With r²SCAN, we obtain for a neutral aluminum vacancy defect (VAl) (12-fold site) in YRhAl5 in P4/mmm (vs. pure elements, 56 atoms/cell) (remark: doubtful) a defect formation enthalpy ΔH_f of 2.2 eV.
Calculations on Na3CaYS4 in P-43m with rSCAN yield a computed E_gap of 3.4 eV.
Calculations on SrGeF in R-3m with r²SCAN yield a conduction-band effective mass of 0.09 mₑ.
With r²SCAN, we obtain for Hf2TiCrN4 in I-4m2 a density of electronic states g(E) within roughly 0.2 eV on either side of the Fermi level of 0.374 states/eV per atom, a spin polarization near E_F of 21.31 % and a maximum atom-resolved spin moment of 2.795 μ_B.
With PBEsol, we obtain for K2TlPO4 in Imm2 (remark: without LO-TO splitting) a highest phonon wavenumber at q = 0 (without LO–TO splitting) of 992 cm⁻¹.
Calculations on TaWO4 in Pmn2_1 with PBEsol yield a bulk elastic modulus of 290 GPa.
Calculations on a (001)-oriented surface of ZrGa2Al3 in C2/c (3.9 Å thick layer) with HSE12s yield a workfunction of 4.5 eV.
With PBEsol, we obtain for BaSrRu2O6 in Imm2 an average volume per atom of 12 Å3/atom.
With optPBE-vdW, we obtain for a boron substitutional on carbon (BC) in orthorhombic Mo2C (1 out of 8) a density of electronic states g(E) within roughly 0.4 eV on either side of the Fermi level of 0.587 states/eV per atom.
Calculations on a neutral lanthanum-on-nickel antisite defect (LaNi) (site 3 of 3) in La2Ni4GaSi3 in P-4m2 (vs. pure elements, 30 atoms/cell) with TM (remark: doubtful: it includes the strain energy of another functional's geometry) yield a defect formation enthalpy ΔH_f of 2.5 eV.
Calculations on a (010)-oriented surface of KTlCdSnTe4 in I222 (12.6 Å thick layer) with HISS yield a computed E_gap of 2.3 eV.
Calculations on the (110) surface of FeCo5 in P4/mmm (5.2 Å film) with HSE06 (remark: doubtful: it includes the strain energy of another functional's geometry) yield a surface energy σ of 1.8 J/m^2.
Calculations on Ag substituting for Au in ZrPd9Au2 in P4/mmm (1 in 4) with TASK yield a density of electronic states g(E) within roughly 0.4 eV on either side of the Fermi level of 0.742 states/eV per atom.
With r²SCAN, we obtain for Cu3NiAl6 in Amm2 (remark: doubtful: the cell and its end members may not have kept one structure) an energy of mixing ΔE_mix (reference states: Ni2Al3 and Cu2Al3, both in space group I4/mmm) of 16.32 meV atom⁻¹.
Calculations on a silicon substitutional on carbon (SiC) in W2C in Pbcn (1 out of 8) with HSE06 yield a density of electronic states g(E) within roughly 0.4 eV on either side of the Fermi level of 0.373 states/eV per atom.
With r2SCAN+SOC, we obtain for a cadmium substitutional on tin (CdSn) in PdAuSn4 in P4/mmm (doped with 25% cadmium) a density of electronic states g(E) within roughly 0.4 eV on either side of the Fermi level of 0.344 states/eV per atom.
With PBEsol, we obtain for a (101)-oriented surface of CuInSn in P4_2/mmc (14.6 Å thick layer) a workfunction of 4.2 eV.
With MS1, we obtain for Ba4Ca5Se3Te6 in C2 a harmonic mean of the directional hole effective masses of 0.453 mₑ.
Calculations on NiWO4 in C2/m with PBEsol yield a maximum atom-resolved spin moment of 1.537 μ_B. Measurements on NiWO4 (P2/c) find an ordered moment of 2.25 μB (single crystal, for Ni, single-crystal neutron diffraction).
With r²SCAN, we obtain for a neutral N interstitial in CaRu6P4 in P-6m2 (33-atom cell) a displacement d_max of the most displaced host atom of 0.399 Å.
Calculations on a (0001)-oriented surface of Ir2CoAl4 in R-3m (13.3 Å thick layer) with HISS+SOC yield a computed E_gap of 0.0 eV.
With r²SCAN, we obtain for Mn3NiP4 in Pm a density of electronic states g(E) within roughly 0.4 eV on either side of the Fermi level of 0.397 states/eV per atom.
With PBEsol, we obtain for As substituting for Ge (site 2 of 2) in IrPd3Ge2Si2 in Pm (25% As) a density of electronic states g(E) within roughly 0.4 eV on either side of the Fermi level of 0.280 states/eV per atom.
With PBEsol, we obtain for a thin film exposing the (100) face of LaTi2Ga4 (about 14 Å thick, orientation given in the ordered crystal's axes, with indium in place of the outermost gallium) a workfunction of 4.2 eV.